First-principles data

Formula	Symmetry	Method	Bulk modulus [GPa]	experiment
ordered Hf<sub>0.5</sub>Zr<sub>0.5</sub>O<sub>2</sub>	I4<sub>1</sub>md	DFT-r2SCAN	194	-
InNi<sub>4</sub>Tm	F-43m	DFT-r2SCAN	154	-
In<sub>8</sub>Mg<sub>4</sub>Ba	I4/mmm	DFT-r2SCAN	41	-
Cr<sub>4</sub>Cu<sub>3</sub>SrO<sub>12</sub>	Im-3	r2SCAN+U	222	-
SnRu<sub>5</sub>Sc<sub>4</sub>	P4/mmm	DFT-r2SCAN	161	-
Zn<sub>4</sub>Ni<sub>2</sub>Sc	I4/mmm	DFT-r2SCAN	129	-
Tl<sub>2</sub>U<sub>3</sub>O<sub>20</sub>I<sub>4</sub>	P-1	DFT-r2SCAN	24	-
WSnFeO<sub>6</sub>	C2/c	r2SCAN+U	194	-
PtNi<sub>2</sub>Si	Fmmm	DFT-r2SCAN	229	-
Sr3Sn2N2	I4/mmm	DFT-r2SCAN	54	-
SnNaS<sub>2</sub>	R-3m	DFT-r2SCAN	47	-
Ti<sub>5</sub>Fe<sub>7</sub>O<sub>18</sub>	P1	r2SCAN+U	189	-
PbFCl-type barium hydride bromide	-	r2SCAN+rVV10	35	-
NiMg<sub>2</sub>Ca<sub>8</sub>	C2/m	DFT-r2SCAN	23	-
calcium dicarbide	Immm	DFT-r2SCAN	62	CaC2 (CaC2-I, tetragonal, I4/mmm): bulk modulus = 62 GPa (powder, in situ high-pressure XRD)
AuMg<sub>3</sub>Sc<sub>4</sub>	P4/mmm	DFT-r2SCAN	62	-
InAgTeS<sub>4</sub>	Imma	DFT-r2SCAN	65	-
La4SeS5	Immm	r2SCAN+rVV10	66	-
niobium oxydiiodide	C2	r2SCAN+rVV10	30	-
C12H15NO	P21	r2SCAN+rVV10	12	-
AlHo	Pbcm	DFT-r2SCAN	70	-
InPt<sub>4</sub>P	P4/mmm	DFT-r2SCAN	180	-
LaPdScSe3	P21/m	DFT-r2SCAN	70	-
La4Ag3Au	Pm	DFT-r2SCAN	57	-